DFT results

HSE06 gives calcium monophosphide (C2/m) (in the BaP lattice) a calculated smallest direct gap of 0.748 eV. HSE06 predicts that CsF₆HgNa (P312) has a formation energy of -1.66 eV/atom. BEEF-vdW predicts that As₂HfIr₂Zr (P-4m2) has a highest zone-centre vibration of the computed cell of 232.6 cm⁻¹ and an energy of mixing from ZrIrAs and HfIrAs in the F-43m structure of -0.435 meV/atom. PET-OMAD-S (machine-learned potential) gives Ni₂Si₂Y (I4/mmm) a volume of 14.6 Å³/atom. Experiment gives it a volume of 14.97 Å³/atom (diffraction).